Computed values

Within DFT (r2SCAN), TaAcO₄ in P2₁/c is found to have an E_form of -3.5 eV atom⁻¹. orthorhombic CuTe was studied in r2SCAN+D4, where its E_form equals -0.1 eV atom⁻¹. Experimentally, it has a formation enthalpy of -23.5 kJ/mol (give or take 0.016, at 298 K, from the electromotive force of cells). Al₄Fe₂SrSi₂ in P4/mmm was studied in DFT (r2SCAN), where its E_form equals -0.2 eV atom⁻¹. Ga₄Mg₇Ba₂Cs₂F₂₄ in Fd-3m was studied in DFT (r2SCAN), where its E_form equals -3.3 eV atom⁻¹. Within DFT (r2SCAN), Mo₃C₂ in Fddd is found to have an E_form of 0.0 eV atom⁻¹. In the lab, Mo3C2 (phase not stated) shows a formation enthalpy of -64 kJ/mol, or -0.133 eV/atom. Within DFT (r2SCAN), W₂HfMg₄O₁₂ in R-3 is found to have an E_form of -2.9 eV atom⁻¹. Within DFT (r2SCAN), Gd3GaO6 in Cmc21 is found to have an E_form of -3.3 eV atom⁻¹. Te₃SeO₈ in P-1 was studied in HSE06+D3, where its E_form equals -0.9 eV atom⁻¹. Bi₃As in R-3m was studied in r2SCAN+rVV10, where its E_form equals 0.0 eV atom⁻¹. Within HSE06+D3, ZnCdBaAs₂ in P4/nmm is found to have an E_form of -0.8 eV atom⁻¹. Bi₄Cu₃La₃ in I-43d was studied in r2SCAN+rVV10, where its E_form equals -0.8 eV atom⁻¹. SiC₂N₄ in P-4n2 was studied in rev-vdW-DF2, where its E_form equals -0.2 eV atom⁻¹. Ga₆MgY in P4/mmm was studied in DFT (r2SCAN), where its E_form equals -0.2 eV atom⁻¹. Within DFT (r2SCAN), W₆BaBr₃Cl₁₁ in P2₁ is found to have an E_form of -1.1 eV atom⁻¹. Ga₂Zn₄Te₅ in I4₁/amd was studied in r2SCAN+rVV10, where its E_form equals -0.4 eV atom⁻¹. ordered ZnTe₀.₇₅Se₀.₂₅ in P-43m was studied in r2SCAN+rVV10, where its E_form equals -0.6 eV atom⁻¹. Within DFT (r2SCAN), InCsSb₃As in Pnma is found to have an E_form of -0.4 eV atom⁻¹. Within DFT (r2SCAN), Zr₇Li₂S₉ in P-31m is found to have an E_form of -1.7 eV atom⁻¹. IrCa₃N₃ in Cmcm was studied in DFT (r2SCAN), where its E_form equals -0.8 eV atom⁻¹. Within r2SCAN+D4, Ge8Te7Se in R3m is found to have an E_form of -0.1 eV atom⁻¹. Be₄Ni₃Co in Im-3m was studied in DFT (r2SCAN), where its E_form equals -0.4 eV atom⁻¹. Within DFT (r2SCAN), Al₄AuSr in Cmcm is found to have an E_form of -0.4 eV atom⁻¹. Within r2SCAN+U, VNbO₄ in C2/m is found to have an E_form of -2.8 eV atom⁻¹. Within DFT-PBEsol, InNi₂P in Pmmn is found to have an E_form of -0.5 eV atom⁻¹.